* alpha-Sn (Fd-3m): DFT (PBE) (remark: doubtful) near-Fermi-level density of states (DOS, window half-width ≈ 0.2 eV) 0.085 states/eV per atom
* InGaP2 (P3m1), +1.5% biaxial strain in the (0001) plane: HSE06@PBE calculated lowest direct bandgap 1.195 eV [measured: unstrained Ga0.5In0.5P (alloy, F-43m): band gap 1.9 eV (298 K, direct, random alloy (disordered Ga/In))]
* TaV5N6 (P-6m2): DFT (PBE) E_f -1.1 eV atom⁻¹
* KNaO (F4̄3m, #216), pressurized to 20 GPa: DFT (PBE) mean atomic volume 14 Å^3/atom
* La₂RuVO₆ (P4/mmm, #123): vdW-DF-cx magnetic moment per atom 0.1 μB per atom
* BAlN₂ (C2, #5): DFT (PBEsol) mean atomic volume 9 Å^3/atom
* zirconium nitride chloride, atomically thin sheet, biaxial strain ε_∥ = -1.2%: HSE06@PBE ionisation energy 7.0 eV
* K2BaSnO4 (C2/m), +3.6% biaxial strain in the (100) plane, other dimensions held: DFT (PBEsol) calculated lowest direct bandgap 1.567 eV
* LaGa2 (P6/mmm), +0.75% biaxial strain in the (0001) plane: r2SCAN meta-GGA near-Fermi-level density of states (DOS, window half-width ≈ 0.2 eV) 0.457 states/eV per atom, ⟨v_F⟩ 5.212 10⁵ m/s, strain energy 1.474 meV/atom, average of the two in-plane principal stresses (tension taken as positive) 1.346 GPa
* Ga₂InN₃ (P3̄m1, #164): r2SCAN meta-GGA bulk modulus K 219 GPa
* Fe₃Co₈Pd (P2/m, #10), (010) plane strained biaxially by -2%: EAM (force field) strain energy 3.343 meV/atom, average of the two in-plane principal stresses (tension taken as positive) -2.510 GPa
* sodium metasilicate (Cmc2₁, #36), +2.4% (010) biaxial strain, out-of-plane dimension fixed: HSE06@PBE calculated energy band gap 5.4 eV
* MgCuPCl (I4̄m2, #119): DFT-LDA near-Fermi-level density of states (DOS, window half-width ≈ 0.2 eV) 0.473 states/eV per atom
* K2Ni2Si2O7 (P-31m): PBE+U mean atomic volume 12 Å^3/atom
* BiInSe3, sheet, +3.6% uniaxial strain in its plane, at right angles to a shortest lattice vector, other dimensions held: DFT (PBE) ionisation energy 5.9 eV
* LiNbO3-type magnesium metasilicate: DFT (PBEsol) static k value 13 [measured: MgSiO3 (phase not stated): static permittivity 6 (ceramic, at 1 MHz)]
* ordered Ge₀.₂₅Si₀.₇₅O₂ (C2/m, #12): rigid-ion Morse (force field) mean atomic volume 9 Å^3/atom
* Y2Se3, sheet: HSE06@PBE ionisation energy 7.2 eV
* barium carbonate (Pnma, #62): PBE+D4 (remark: doubtful: it includes the strain energy of another functional's geometry) E_f -2.3 eV atom⁻¹ [measured: formation enthalpy -1216.3 kJ/mol (witherite, 298 K)]
* SrNi3As (P4/nmm): DFT (PBE) E_f -0.3 eV atom⁻¹
* InAlO₃ (P6₃/mmc, #194): r2SCAN meta-GGA mean high-frequency relative permittivity 3.636, long-wavelength index of refraction (isotropic average) 1.907, Δn (n_e − n_o) -0.063
* silica (Ama2, #40), (100) plane strained biaxially by +1%: HSE06@PBE calculated energy band gap 7.4 eV [measured: unstrained SiO2 (quartz, P3121): band gap 9.0 eV (approximate)]
* CoNiGe₄ (R3̄m, #166), uniaxial strain ∥ [0001]: +0.5%: DFT (PBE) near-Fermi-level density of states (DOS, window half-width ≈ 0.2 eV) 0.324 states/eV per atom
* SnSi₂CO₈ (C2, #5): MACE-MPA-0+D3(BJ) (machine-learned potential) mean atomic volume 12 Å^3/atom
* Cu₂Cd₂N (P4/mmm, #123): r2SCAN meta-GGA unit cell dimension a 3.864 Å, calculated density 7.738 g/cm3, mean nearest-neighbour distance 2.232 Å, d_min(Cu–first shell) 1.932 Å, longest Cu bond length in the first coordination shell 1.932 Å
* ZrTiGe₄O₁₂ (C2, #5), [001], [010] shear strain component = +1.2%: DFT (PBE) strain energy 0.280 meV/atom, shear stress τ 0.523 GPa
* ordered AlP₀.₅As₀.₅ (R3m, #160), (0001) plane strained biaxially by -1%: PET-MAD-S 1.6 (machine-learned potential) strain energy 2.326 meV/atom, average of the two in-plane principal stresses (tension taken as positive) -1.734 GPa
* vaesite (nickel disulfide): DFT-LDA mean atomic volume 14 Å^3/atom [measured: volume 15.24 Å³/atom (135 K, diffraction)]
* beta-Pb₃P₂O₈, +3% (112̄0) biaxial strain, out-of-plane dimension fixed: rev-vdW-DF2 mean nearest-neighbour distance 1.759 Å, d_min(Pb–first shell) 2.344 Å, longest Pb bond length in the first coordination shell 2.650 Å
* NiMo (P2/m, #10): WC calculated energy band gap 0.0 eV
* AlB₃N₂Sb₂ (Pmm2, #25): DFT (PBEsol) calculated energy band gap 0.0 eV
* ordered Sn₀.₅Ge₀.₅ (I4̄m2, #119), (110) plane strained biaxially by +1%: DFT (PBEsol) calculated energy band gap 0.0 eV